{"formula": "Li₂SnPoO₆", "sg": "Pnn2, orthorhombic", "xc": "r2SCAN+rVV10", "average volume per atom [Å³/atom]": 11.5}
{"formula": "K₂BaO₂", "sg": "R3̄m, rhombohedral", "xc": "r2SCAN+rVV10", "average volume per atom [Å³/atom]": 22.2}
{"formula": "ordered Hf₀.₅Ti₀.₅GeS", "sg": "P4/nmm, tetragonal", "xc": "r2SCAN meta-GGA", "average volume per atom [Å³/atom]": 16.6}
{"formula": "Cs₃Tl₂Br₉", "sg": "P3̄m1, trigonal", "xc": "r2SCAN+rVV10", "average volume per atom [Å³/atom]": 35.1}
{"formula": "NiPS", "sg": "P2₁3, cubic", "lab value": "volume 14.16 Å³/atom (diffraction)", "xc": "GGA-PBE", "average volume per atom [Å³/atom]": 14.3}
{"formula": "Tl₃SbS₃", "sg": "R3m, rhombohedral", "xc": "r2SCAN+rVV10", "average volume per atom [Å³/atom]": 27.9}
{"formula": "Y₃Rh₂Cu₂Zn₄", "sg": "Immm, orthorhombic", "xc": "r2SCAN meta-GGA", "average volume per atom [Å³/atom]": 17.8}
{"formula": "Sr2SiS4", "sg": "P21/m", "xc": "r2SCAN meta-GGA", "average volume per atom [Å³/atom]": 24.6}
{"formula": "SrSmThAl₆H", "sg": "P3m1, trigonal", "xc": "r2SCAN meta-GGA", "average volume per atom [Å³/atom]": 22.1}
{"formula": "RuAl₃", "sg": "P6₃/mmc, hexagonal", "xc": "r2SCAN meta-GGA", "average volume per atom [Å³/atom]": 15.2}
{"formula": "γ-VH₂", "lab value": "volume 6.49 Å³/atom (diffraction)", "xc": "r2SCAN+rVV10", "average volume per atom [Å³/atom]": 6.1}
{"formula": "cubic SrTiO3", "sg": "Pm-3m", "lab value": "volume 11.85 Å³/atom (diffraction)", "xc": "rev-vdW-DF2", "average volume per atom [Å³/atom]": 12.0}
{"formula": "Tl₂CuAlS₃", "sg": "Cm, monoclinic", "xc": "r2SCAN+rVV10", "average volume per atom [Å³/atom]": 23.9}
{"formula": "LaYAl₂O₆", "sg": "P2₁/c, monoclinic", "xc": "r2SCAN meta-GGA", "average volume per atom [Å³/atom]": 10.6}
{"formula": "TbScCl₆", "sg": "P4₂nm, tetragonal", "xc": "r2SCAN+rVV10", "average volume per atom [Å³/atom]": 26.8}
{"formula": "Y3ScH", "sg": "Pm-3m", "xc": "r2SCAN+rVV10", "average volume per atom [Å³/atom]": 24.1}
{"formula": "CsSn₂I₅", "sg": "I4/mcm, tetragonal", "xc": "r2SCAN+rVV10", "average volume per atom [Å³/atom]": 40.5}
{"formula": "Mg₂RhAu", "sg": "P4/mmm, tetragonal", "xc": "DFT-LDA", "average volume per atom [Å³/atom]": 15.2}
{"formula": "Ti₃B₆H", "sg": "P31m, trigonal", "xc": "r2SCAN meta-GGA", "average volume per atom [Å³/atom]": 7.9}
{"formula": "YZrGe", "sg": "I4/mmm, tetragonal", "xc": "r2SCAN+rVV10", "average volume per atom [Å³/atom]": 22.7}
{"formula": "BaHo₂BeO₅", "sg": "P4/mbm, tetragonal", "xc": "r2SCAN meta-GGA", "average volume per atom [Å³/atom]": 12.4}
{"formula": "YCr₄Al₈", "sg": "I4/mmm, tetragonal", "xc": "r2SCAN meta-GGA", "average volume per atom [Å³/atom]": 16.2}
{"formula": "CaNiBi", "sg": "P6₃/mmc, hexagonal", "xc": "r2SCAN+rVV10", "average volume per atom [Å³/atom]": 23.7}
{"formula": "Hf₃B₆H", "sg": "R3, rhombohedral", "case": "non-spin-polarized", "xc": "r2SCAN meta-GGA", "average volume per atom [Å³/atom]": 9.2}